Simulation summary

Compound, Space group, lab value, Method, Computed E_gap [eV]
KGaO2, "P212121, No. 19", -, HSE06, 4.9
K3AuGe4, "Pmmn, No. 59", -, GGA-PBE, 0.8
Ba2BiVO6, "Cmc21, No. 36", -, HSE06, 4.0
BaNiO2, "R-3m, No. 166", -, r2SCAN+U, 3.0
CsAu, "P63/mmc, No. 194", CsAu (Pm-3m): optical gap 2.6 eV (optical absorption), HSE06, 0.0
Tl4TeO5, P41, -, DD-r2SCANH with spin-orbit coupling, 2.2
Cs3YBr6, "P42/m, No. 84", -, HSE06, 5.4
Cr3GeN, P-421m, -, GGA-PBEsol, 0.0
CaHg2I2, "P-3m1, No. 164", -, DD-RSH-CAM with spin-orbit coupling, 2.3
Mg2ZnMoO6, "R3, No. 146", -, r2SCANh, 3.4
CsAu3S2, P-3m1, -, HSE06, 3.2
Tl2Ag2HfSe4, "P42/mcm, No. 132", -, HSE06, 2.0